DFT results

We ran DFT (LDA) on the (010) surface of MgHg2S3 in Imm2 (6.1 Å film) and found that its electron affinity is 4.54 eV.
When Na$_6$H$_2$Cl$_3$F in Cm, no. 8 is calculated with HSEsol, the volume is 17.7 Å³ per atom.
When Sc$_2$Ni$_3$Si in P6$_3$/mmc, no. 194 is calculated with DFT (r2SCAN), the density of states within about 0.4 eV of the Fermi level is 0.555 states/eV per atom.
When the (110) surface plane of Ta$_5$Nb$_3$ in P4/mmm, no. 123 (11.6 Å thick layer) is calculated with DFT (r2SCAN), the surface energy is 2.43 J/m².
We ran r2SCAN+D3(BJ) on a two-dimensional (2D) nanosheet of CuC$_3$NH$_4$I in P-1, no. 2 (2-layer) and found that its electron affinity is 3.44 eV.
We ran DFT (r2SCAN) on MgNb$_{17}$C$_9$ in Cm, no. 8 and found that its density of states within about 0.4 eV of the Fermi level is 0.469 states/eV per atom.
When CaLi4P2 in C2/m is calculated with DFT (r2SCAN), the calculated band gap is 1.46 eV.
When the (11-20) surface plane of TaWMo$_4$Al$_2$ in R-3m, no. 166 (8.9 Å thick layer) is calculated with DFT (r2SCAN), the mean distance to the nearest neighbour is 2.660 Å, the distance between the film's outermost nuclei is 6.919 Å and the shortest distance between two atoms is 2.574 Å.
When MgAu4Zn2Al in R-3m is calculated with hybrid DFT (HSE06), the density of states within about 0.2 eV of the Fermi level is 0.205 states/eV per atom.
When P2S7 in P-1 is calculated with TPSSh, the calculated widest gap near the Fermi level is 2.778 eV and the calculated gap between filled and empty levels is 2.778 eV.
When the (0001) surface plane of Co$_2$PtNi$_3$ in R-3m, no. 166 (6.2 Å thick layer) is calculated with DFT (r2SCAN), the net magnetic moment is 1.14 μB per atom.
When TiRh$_4$ZnInGa in I-4m2, no. 119 is calculated with PET-MAD-S 1.6 (machine-learned potential), the formation energy is -0.72 eV per atom.
When neutral N at an interstitial site in Mo12IrNiAl2 in Pmm2 (supercell size: 32 atoms) is calculated with BEEF-vdW, the density of states within about 0.4 eV of the Fermi level is 0.750 states/eV per atom.
When the (110) surface of Co3CuAl4 in P4/mmm (8.0 Å film) is calculated with MACE-MPA-0 (machine-learned potential), the surface energy is 1.78 J/m².
We ran DFT (r2SCAN) on Al$_{Ni}$ (next to 4 Co, 4 Ir and 4 Ni) in MoIrCo$_3$Ni$_3$ in P-4m2, no. 115 (sublattice concentration 1/12) (remark: doubtful) and found that its net spin moment of the cell is 22.75 μB.
When Zn substituting for Cu in AgCu2O4 in C2/c (1 in 8) is calculated with hybrid DFT (HSE06), the substitution energy is -1.04 eV.
We ran BEEF-vdW on a neutral Pd-on-Mg antisite (14-fold site) in Mg4Pt2PdAg in R-3m (32-atom cell, from the pure elements) (remark: doubtful: it includes the strain energy of another functional's geometry) and found that its formation energy is 0.85 eV.
We ran BEEF-vdW on MnIrSi$_2$ in C2/m, no. 12 and found that its density of states within about 0.4 eV of the Fermi level is 0.320 states/eV per atom.
We ran DFT (LDA) on Ca$_{Zr}$ in m-zirconium dioxide (sublattice concentration 1/8) and found that its calculated widest gap near the Fermi level is 3.244 eV and its calculated gap between filled and empty levels is 0.237 eV. Experimentally, undoped ZrO2 (P21/c) has a band gap of 5.3 eV.
We ran DFT-PBEsol on a neutral Ar interstitial in SrGe2 in Pnma (24-atom cell) and found that its largest shift of a host atom is 1.866 Å.
When Sc$_4$P$_2$SbAsO$_{16}$ in Immm, no. 71 is calculated with hybrid DFT (HSE06), the calculated band gap is 2.80 eV.
When V$_{I}^{×}$ in ZrCl$_2$I$_2$ in P2/c, no. 13 (simulation box of 30 atoms) is calculated with r2SCAN+D3(BJ), the mean outward shift of the defect site's first shell of neighbours is 0.658 Å and the largest shift of a host atom is 0.693 Å.
We ran DFT (LDA) on the (10-11) surface plane of Pd$_2$AuBi$_4$ in R-3m, no. 166 (3.9 Å thick layer) and found that its density of states within about 0.2 eV of the Fermi level is 0.183 states/eV per atom.
When Ge$_{Nb}^{×}$ in niobium digermanide (NbGe$_2$) in P6$_4$22, no. 181 (27-atom cell, Ge-rich growth conditions) is calculated with vdW-DF3-opt1 (remark: doubtful: it includes the strain energy of another functional's geometry), the formation energy is 2.26 eV.
We ran WC on the (110) surface plane of strontium orthostannate (Sr$_2$SnO$_4$) in Cmce, no. 64 (10.4 Å thick layer) and found that its ionization potential is 4.87 eV.
We ran DFT-PBEsol on Sc$_{15}$SnO$_{24}$ in C2, no. 5 and found that its calculated widest gap near the Fermi level is 2.982 eV and its calculated gap between filled and empty levels is 0.160 eV.
When the (10-10) surface plane of Mg$_2$ScPd$_2$ in P-3m1, no. 164 (11.7 Å thick layer) is calculated with DFT (r2SCAN), the mean distance to the nearest neighbour is 2.683 Å, the distance between the film's outermost nuclei is 10.12 Å and the shortest distance between two atoms is 2.611 Å.
When Li$_2$BaMnV$_2$O$_8$ in P-3, no. 147 is calculated with DFT (r2SCAN), the largest spin moment on one atom is 4.290 μB.
We ran N12-SX on substitutional vanadium on the Sb site in Sb$_2$Se$_2$Te in R-3m, no. 166 (sublattice concentration 1/14) (remark: doubtful) and found that its calculated widest gap near the Fermi level is 0.854 eV and its calculated gap between filled and empty levels is 0.854 eV.
When Ag$_2$In in Cmcm, no. 63 is calculated with DFT (r2SCAN), the volume is 18.9 Å³ per atom.
When the (11-20) surface plane of YNiAl$_4$Ge$_2$ in R-3m, no. 166 (6.1 Å thick layer) is calculated with DFT-PBEsol, the surface energy is 1.40 J/m².
We ran DFT-PBEsol on Sr$_2$YScAg$_2$S$_2$Se$_4$ in C2/m, no. 12 and found that its hole mass (harmonic mean over directions) is 0.365 m_e, its shear modulus (Hill average) is 31.38 GPa, its Young's modulus (Hill average) is 79.62 GPa, its highest zone-centre vibration of the computed cell is 273.6 cm⁻¹, its energy of mixing from SrYAgSSe2 and SrScAgSSe2 in the Cmcm structure is 1.410 meV/atom and its Poisson's ratio (Hill average) is 0.269.